First-principles data

DFT-HSE06 run on ScInPbBr6 (scandium indium lead bromide) in P312 finished: calculated band gap = 3.34 eV
HISS run on Ni-Au-Cu-Sn compound NiAu2CuSn4 in C2/m finished: calculated band gap = 0.00 eV
DFT (LDA) run on CIN in P4/nmm, with the lattice vectors of CBrN finished: calculated band gap = 3.40 eV
PBE0 run on HgIn4Sb4Se in R3m finished: calculated band gap = 0.73 eV
PBEsol+D3 run on La-Li-Al-Pb compound La2Li3AlPb4 in P-4m2 finished: calculated band gap = 0.00 eV
DFT-HSE06 run on CaTiSiGeO7 in P1, with the lattice vectors of CaZrSiGeO7 finished: calculated band gap = 4.44 eV
DFT-HSE06 run on Cs2SeS2 in Cmc21, -3% [001] uniaxial strain finished: calculated band gap = 2.23 eV
BEEF-vdW run on KRhF6 (potassium rhodium fluoride) in R-3 finished: calculated band gap = 0.00 eV
DFT-PBEsol run on Zr-Zn-In-Ga compound Zr8Zn4InGa3 in Immm, under biaxial strain of -3% in the (010) plane finished: calculated band gap = 0.00 eV
DFT-PBEsol run on Ca3V2O7 (calcium vanadium oxide) in I4/mmm, with the lattice vectors of Sr3V2O7 finished: calculated band gap = 0.00 eV
DFT-HSE06 run on In2BSbAs2 in Imm2 finished: calculated band gap = 0.00 eV
DFT-PBEsol run on PrRhNiGeSb in P4/nmm finished: calculated band gap = 0.00 eV
DFT-HSE06 run on NbVPd6 in P-6m2 finished: calculated band gap = 0.00 eV
DFT-HSE06 run on CuBC4N4 in P-43m, under biaxial strain of -2% in the (110) plane finished: calculated band gap = 4.77 eV
DFT (LDA) run on Ru2N (ruthenium nitride) in I41/amd finished: calculated band gap = 0.00 eV
HSE03+SOC run on Ru-In-Pb compound Ru2In3Pb in Pmmm finished: calculated band gap = 0.00 eV
HSE06+D3(BJ) run on AuGaSeTe in R3m, with the lattice vectors of TlGaSeTe finished: calculated band gap = 0.00 eV
DFT-PBEsol run on BaGa2B2O7 in Cmcm, -4.5% biaxial strain in the (001) plane finished: calculated band gap = 4.09 eV
TM run on Sb4As2TeS3 in Cm, -1.6% uniaxial strain along [010] finished: calculated band gap = 0.23 eV
r2SCAN+rVV10 run on Pb2SnMg2Se5 (lead tin magnesium selenide) in I4mm finished: calculated band gap = 0.78 eV
DFT-HSE06 run on Ti-Zn compound Ti5Zn3 in Cmmm, with the lattice vectors of Ti5Al3 finished: calculated band gap = 0.00 eV
HSE06+D3(BJ) run on RuI3 (ruthenium iodide) in P63/mcm finished: calculated band gap = 0.00 eV
HSE06@PBE run on AlGaN2 (aluminum gallium nitride) in P3m1, -2.4% [0001] uniaxial strain finished: calculated band gap = 4.31 eV
DFT-r2SCAN run on Nb-Cr-Mo compound Nb2CrMo in P4/mmm finished: calculated band gap = 0.00 eV
DFT (LDA) run on L12 TiCo3, -0.75% [111] uniaxial strain finished: calculated band gap = 0.00 eV
AM05 run on HfSi2O6 in C222, at 5 GPa finished: calculated band gap = 5.26 eV
HSE06+D3(BJ) run on InBiS in C2/m finished: calculated band gap = 1.01 eV
r2SCAN+rVV10 run on Na6AsPS8 in Pm, -1% [001] uniaxial strain finished: calculated band gap = 2.56 eV
HSE06+D3 run on 4H-SnS2 in P63mc, -2% [11-20] uniaxial strain finished: calculated band gap = 2.16 eV [measured: unstrained SnS2 (4-layer polytype, P63mc): band gap = 2.22 eV (optical absorption)]
DFT-r2SCAN run on Nb-Pt compound Nb8Pt in Fmmm finished: calculated band gap = 0.00 eV
DFT (LDA) run on CsVN2 (cesium vanadium nitride) in Fd-3m, +0.5% [110] uniaxial strain finished: calculated band gap = 0.54 eV
DFT (LDA) run on Sn2Si5C4Ge3 in R3m, under 0.5 GPa finished: calculated band gap = 0.00 eV